DFT results

With rev-vdW-DF2, we obtain for Ag1 Ni5 Sn2 (#160) (at 2 gigapascals) an electronic DOS in a window of about ±0.2 eV centered on the Fermi energy of 0.657 states/eV per atom.
Calculations on Mn3B4 (Immm) with HLE17 yield an electronic DOS in a window of about ±0.2 eV centered on the Fermi energy of 0.282 states/eV per atom, a spin polarisation in the vicinity of the Fermi level of 5.21 % and a maximum site-projected spin moment of 2.769 Bohr magnetons. As measured, it has an ordered moment of 2.92 μB (for Mn, the larger of two Mn sites' saturated moments, by neutron diffraction).
With SOGGA, we obtain for Al3 Fe2 Pt1 (#123) (uniaxially strained by +2% along [100]) an electronic DOS in a window of about ±0.2 eV centered on the Fermi energy of 0.706 states/eV per atom, a spin polarisation in the vicinity of the Fermi level of -45.06 %, a maximum site-projected spin moment of 0.306 Bohr magnetons, a strain-induced change in total energy of 1.502 meV per atom and a uniaxial stress (tension positive) of 2.088 GPa.
With LDA (VWN), we obtain for Pd3 Pt3 Sc2 (#47) an electronic DOS in a window of about ±0.2 eV centered on the Fermi energy of 0.819 states/eV per atom.
Calculations on Ag2 Al1 Ga4 In1 La2 (#25) with HSE06 yield an electronic DOS in a window of about ±0.2 eV centered on the Fermi energy of 0.219 states/eV per atom, a G_H of 38.25 GPa, a Young's modulus E in the Hill approximation of 98.05 GPa, a Poisson's ratio (Voigt–Reuss–Hill average) of 0.282, a longitudinal sound velocity v_l (polycrystalline) of 4.231 km/s and a transverse sound velocity v_t of the polycrystalline aggregate of 2.332 km/s.
With LDA+SOC, we obtain for Nb1 Se2 Te2 Zr1 (#164) (lattice parameters set to ZrTiSe2Te2 values) an electronic DOS in a window of about ±0.2 eV centered on the Fermi energy of 0.705 states/eV per atom.
With HISS, we obtain for Au1 Cu2 Sn4 (#12) an electronic DOS in a window of about ±0.2 eV centered on the Fermi energy of 0.309 states/eV per atom.
Calculations on Ru1 Sc1 Zn5 (#123) ((001) in-plane biaxial strain of -1.2%) with HSE06 yield an electronic DOS in a window of about ±0.2 eV centered on the Fermi energy of 0.498 states/eV per atom, a strain-induced change in total energy of 1.287 meV per atom and an avg. in-plane stress (+ = tension) of -0.896 GPa.